DFT results

Formula  Symmetry  Case  measured  Functional  Remark  Result
InRuBa2O6  #225  +1.5% biaxial strain in the (111) plane  -  MGGAC  not the ground state  calculated band gap 1.31 eV
BeZnSe2  Cm  -  -  r²SCAN  -  ε_s 8.6
4Hb-TaS2  P63/mmc  -2.25% biaxial strain in the (11-20) plane, other dimensions held  -  HSE03  -  calculated band gap 0.00 eV
Ba2CN2BrI  #8  -  -  DD-r²SCANH  -  calculated band gap 6.22 eV
ZnAl2SeTe3  P1  -  -  PBEsol  -  softest optical mode frequency at q = 0 (negative if unstable) 62.13 cm-1; direction-averaged optical dielectric constant 8.233; isotropically averaged refractive index n(λ → ∞) 2.869
BaSrYAsO6  F-43m  -  -  PBEsol  -  formation enthalpy -2.69 eV/atom
Mg2ScTi3C2Sn2  Fmmm  -  -  PBEsol  -  electronic DOS in a window of about ±0.4 eV centered on the Fermi energy 0.655 states/eV per atom; Voigt–Reuss–Hill shear modulus 81.88 GPa; Hill-averaged Young's modulus 200.2 GPa; frequency of the highest optical mode at Γ in the computed cell 625.0 cm-1; E_mix (ref. MgSc2CSn and MgTi2CSn, both P4/mmm) 14.78 meV atom⁻¹; Poisson's ratio (Voigt–Reuss–Hill average) 0.222
Hf3ZrN  Pm-3m  -  -  r²SCAN  -  electronic DOS in a window of about ±0.2 eV centered on the Fermi energy 0.795 states/eV per atom; intraband plasma frequency ω_p (isotropic average) 4.255 eV; direction-averaged ρλ 11.25 10⁻¹⁶ Ω m²
MgKRbH4  #107  -  -  PBEsol+D4  doubtful  directional harmonic mean hole mass ⟨1/m_h*⟩⁻¹ 1.381 m0
VWHfN3  #44  -  -  TM  doubtful: it relaxed to a cell whose proportions differ from the given one's by over 8%  electronic DOS in a window of about ±0.2 eV centered on the Fermi energy 0.488 states/eV per atom
LaBr2  #160  +2.4% biaxial strain in the (0001) plane, other dimensions held  -  vdW-DF3-opt1  -  average Fermi velocity 1.012 10⁵ m/s; strain energy 6.943 meV atom⁻¹; average in-plane normal stress (+ tensile, − compressive) 1.386 GPa
AlAgMg2  #194  -  -  PBEsol  -  cell volume per atom 19.0 Å³/atom
AgAuS  P21/m  +2% biaxial strain in the (100) plane, other dimensions held  -  r²SCAN+D3(BJ)  -  strain energy 6.235 meV atom⁻¹; average in-plane normal stress (+ tensile, − compressive) 2.162 GPa
AgBi3S6  P-1  -1.6% uniaxial strain along [010]  -  PET-OMat-S (machine-learned potential)  -  softest optical mode frequency at q = 0 (negative if unstable) 32.63 cm-1
Ag2SnTe3  Cmc21  -  -  r²SCAN  -  cell volume per atom 33.7 Å³/atom
AgSeO3  #11  +4.5% biaxial strain in the (001) plane, other dimensions held  -  HSE06  without LO-TO splitting  top zone-centre optical mode 889 cm-1
Sc4P3Se  #221  -  -  PBEsol  -  softest optical mode frequency at q = 0 (negative if unstable) 118.6 cm-1; electron-phonon coupling parameter 0.186; mean free path l_e of conduction electrons at 300 K 14.97 nm
NaLi2As  R3m  -  -  PBEsol+D3  -  calculated minimum direct energy gap 0.289 eV
rock-salt YN  -  -  volume = 14.65 Å³/atom (diffraction)  PET-OMAD-S (machine-learned potential)  -  cell volume per atom 14.3 Å³/atom
TaTi3N  #221  -  -  HSE06  -  Poisson's ratio (Voigt–Reuss–Hill average) 0.273; polycrystalline longitudinal elastic wave velocity v_l 6.523 km/s; v_t (polycrystal) 3.644 km/s; Debye temperature Θ_D from the average sound velocity 497.2 K
Sc2SbTe  #187  on the lattice of Sc2SbSe  -  PBEsol  -  ρ(300 K) 19.4 μΩ·cm
Ga2MgSe3Te  #1  -  -  TASK  -  m_e* 0.33 m0
Sn2Ir  #225  -  -  optB86b-vdW  -  electronic DOS in a window of about ±0.4 eV centered on the Fermi energy 0.454 states/eV per atom
RhZrAs  #216  -  -  SCAN  -  cell volume per atom 18.4 Å³/atom
Sc3LaO6  #148  -  -  r²SCAN  -  formation enthalpy -3.67 eV/atom
BaN2  #15  -  a = 7.171, b = 4.395, c = 7.236 Å (powder X-ray diffraction, on the paper's own axes)  r²SCAN  -  density ρ 4.958 g/cm3; mean nearest-neighbour distance 1.695 Å; a 7.144 Å; lattice constant b 4.407 Å; c 7.280 Å; lattice angle β of the conventional cell 104.9 deg
KBrF2  C2/m  -  -  r²SCAN  -  direction-averaged optical dielectric constant 2.155; isotropically averaged refractive index n(λ → ∞) 1.468
Sr2RaSe3  #164  +2% biaxial strain in the (11-20) plane  -  vdW-DF2  -  cell volume per atom 37.0 Å³/atom
Y4Te3S4  #12  -  -  TM  -  cell volume per atom 27.2 Å³/atom
GeSi5  #156  at 1.5 GPa  -  GFN1-xTB (tight binding)  -  cell volume per atom 22.0 Å³/atom
YTaAs  I4/mmm  -  -  PBEsol  without LO-TO splitting  top zone-centre optical mode 224 cm-1
Na2TeO4  I-42m  -  Na2TeO4 (phase not stated): formation enthalpy = -1270.7 kJ/mol (298 K)  r²SCAN+D3(BJ)-ATM  -  formation enthalpy -1.44 eV/atom